DFT results

With DFT-HSE06, we obtain for tetragonal Ti$_{5}$Rh$_{4}$Pt in P4/mmm a calculated band gap of 0.00 eV.
Calculations on cubic NiPt$_{7}$ in Fm$\bar{3}$m ((001) in-plane biaxial strain of +1%) with DFT-r2SCAN yield a calculated band gap of 0.00 eV.
Calculations on epsilon-titanium monoxide ((0001) in-plane biaxial strain of +1.5%) with PBEsol+DMFT yield a calculated band gap of 0.00 eV.
With PBEsol+DMFT, we obtain for tetragonal InCoIrSc in I$\bar{4}$m2 a calculated band gap of 0.00 eV.
Calculations on tetragonal zinc indium selenide in P$\bar{4}$2m ((001) in-plane biaxial strain of +1%) with evGW0@PBEsol yield a calculated band gap of 1.75 eV. In experiments on unstrained ZnIn2Se4 (phase not stated), the band gap is 1.82 eV (one of three discrepant reported values).
With AM05, we obtain for rhombohedral Hf$_{3}$N$_{2}$ in R3m a calculated band gap of 0.00 eV.
Calculations on trigonal Ti$_{2}$HfTe$_{6}$ in P$\bar{3}$1m (ε$_{biax}$ = -3% in the (0001) plane, all other strains zero) with HSE06+D3(BJ) yield a calculated band gap of 0.00 eV.
With DFT-r2SCAN, we obtain for tetragonal ZrSc$_{2}$Zn$_{2}$ in I4/mmm a calculated band gap of 0.00 eV.
With PBEsol+D3(BJ), we obtain for CdHgTe2 in R3m (remark: doubtful: the gap is so narrow that the bands may be crossed or inverted) a calculated band gap of 0.08 eV.
With DFT (LDA), we obtain for In3AlAs3Bi in R3m a calculated band gap of 0.00 eV.
Calculations on orthorhombic Al$_{4}$P$_{2}$AsSb in Amm2 ((001) in-plane biaxial strain of +1.5%) with vdW-DF-cx yield a calculated band gap of 0.62 eV.
Calculations on orthorhombic tin monosulfide in Cmc2$_{1}$ with DFT-HSE06 yield a calculated band gap of 1.38 eV. Experiment gives SnS (alpha-SnS, orthorhombic Pnma) a band gap of 1.05 eV.
With DFT-HSE06, we obtain for zinc-blende MgSe in F-43m (+1.5% biaxial strain in the (001) plane) a calculated band gap of 3.51 eV. When unstrained MgSe (zincblende, F-43m) is measured, the band gap is 4.0 eV.
With WC, we obtain for Na3HF2 in Immm (+1.6% uniaxial strain along [001]) a calculated band gap of 4.34 eV.
With optB88-vdW, we obtain for Cd4MgTe5 in R-3m a calculated band gap of 0.00 eV.
Calculations on tetragonal PbRh$_{2}$Fe in I4/mmm with DFT-HSE06 yield a calculated band gap of 0.00 eV.